Calculated properties

* Zn2Ti in No. 194, -1.5% uniaxial strain parallel to [11-20]: DFT-PBE total magnetic moment per atom 0.4 Bohr magnetons per atom
* hexagonal Na3Bi in P63/mmc: DFT-HSE06 theoretical bandgap energy 0.2 eV [measured: Na3Bi (P63/mmc): band gap = 0.3 eV (film, 2 layers, 5 K, scanning tunnelling spectroscopy)]
* ZnHgCdS3 in No. 156: DFT-PBE harmonic average of the effective mass of holes over crystal directions 0.180 m₀, Voigt–Reuss–Hill shear modulus 19.67 GPa, Hill Young's modulus E_H 52.80 GPa, C11 83.55 GPa, C12 40.41 GPa
* half-Heusler FeTaSb, -1.5% uniaxial strain parallel to [110]: CHGNet 0.3.0 (machine-learned potential) cell volume per atom 18 Å3/atom
* ZrHfTe2Se2, 2D sheet, in-plane ε_xx = ε_yy = -0.8%: PW91 (remark: doubtful) electron work function 4.9 eV
* Hf2ZrS5Se in P3m1, -1.5% biaxial strain in the (0001) plane: MACE-MPA-0+D3(BJ) (machine-learned potential) energy difference ΔE with respect to the unstrained lattice 5.466 meV/atom, average in-plane stress (σ_xx + σ_yy)/2 (tensile > 0) -2.704 GPa
* AlGa2InO6 in No. 146, +2% equibiaxial strain in (0001): SevenNet-0 (machine-learned potential) energy difference ΔE with respect to the unstrained lattice 9.920 meV/atom, average in-plane stress (σ_xx + σ_yy)/2 (tensile > 0) 7.498 GPa
* zinc germanium nitride in No. 156: DFT-PBEsol crystallographic density D_x 5.981 g cm⁻³, mean NN distance 1.874 angstrom, cell length a 3.172 angstrom, lattice parameter c 5.289 angstrom, average distance from the Zn site to its 4 nearest neighbors 1.990 angstrom
* PtMnSb in No. 131: DFT-PBEsol formation energy from the elements -0.1 eV/atom
* Ti3Hf2N5 in No. 71: DFT-PBEsol largest Hf–ligand distance in the first coordination shell 2.239 angstrom
* ReW2Ta in No. 216: RPBE (remark: doubtful: it includes the strain energy of another functional's geometry) formation energy from the elements -0.1 eV/atom
* InAgSb2 in No. 12: DFT-PBE average distance from the Sb site to its 12 nearest neighbors 3.357 angstrom
* SnCuO2 in No. 74: DFT-PBE (remark: not the ground state) crystallographic density D_x 4.673 g cm⁻³, mean NN distance 2.032 angstrom, cell length a 5.414 angstrom, lattice constant b 5.486 angstrom, lattice parameter c 10.26 angstrom, average distance from the Cu site to its 4 nearest neighbors 1.955 angstrom
* CuSc2PbO6 in P-6m2: MACE-MPA-0 (machine-learned potential) lowest optical phonon frequency at Γ (imaginary shown as negative) -92.31 cm-1
* rock-salt chromium nitride in No. 225: DFT-HSE06 (remark: not the ground state) highest spin magnetic moment among all atomic sites 2.891 μB [measured: ordered moment = 2.4 μB (for Cr, in the orthorhombic phase below the Néel point, by neutron diffraction)]
* Sb2AsPF in No. 12: PBE+D3(BJ) cell length a 10.90 angstrom, lattice constant b 3.917 angstrom, lattice parameter c 11.27 angstrom, crystallographic density D_x 5.638 g cm⁻³, mean NN distance 2.376 angstrom, conventional-cell β 115.6 °
* Zn5CdS6 in No. 156: MACE-MPA-0+D3(BJ) (machine-learned potential) cell volume per atom 20 Å3/atom
* MoSiC2 in No. 115: DFT-PBE bulk modulus B 205 GPa
* GaB5N4As2 in No. 156: GFN1-xTB (tight binding) lowest optical phonon frequency at Γ (imaginary shown as negative) -30.69 cm-1
* GeSi2 in P-3m1, +1.2% biaxial strain in the (0001) plane: GFN1-xTB (tight binding) (remark: without LO-TO splitting) highest Γ-point phonon frequency 417 cm-1
* AlB3As4 in No. 215, -4.5% equibiaxial strain in (001): DFT-HSE06 (remark: doubtful: it includes the strain energy of another functional's geometry) energy difference ΔE with respect to the unstrained lattice 63.80 meV/atom
* KBMo2O8 in No. 164, at 1.5 gigapascals: HSE06@PBE theoretical bandgap energy 5.1 eV
* B2 GaCo: WC electronic density of states near the Fermi level (within about 0.2 eV) 0.635 states/eV per atom, mean Fermi speed 2.643 10⁵ m/s
* Sn2InCu3Ag2 in No. 6: WC electronic density of states near the Fermi level (within about 0.2 eV) 0.343 states/eV per atom